Calculated properties

r2SCAN+rVV10 run on GeSb3S6 in R3 finished: cell volume per atom = 27 Å³/atom
HSE06 run on BaIn2Sb4 in Pnma finished: cell volume per atom = 33 Å³/atom
r2SCAN run on chalcopyrite MgSiP2 in I-42d finished: cell volume per atom = 21 Å³/atom [experiment: volume 20.65 Å³/atom (diffraction)]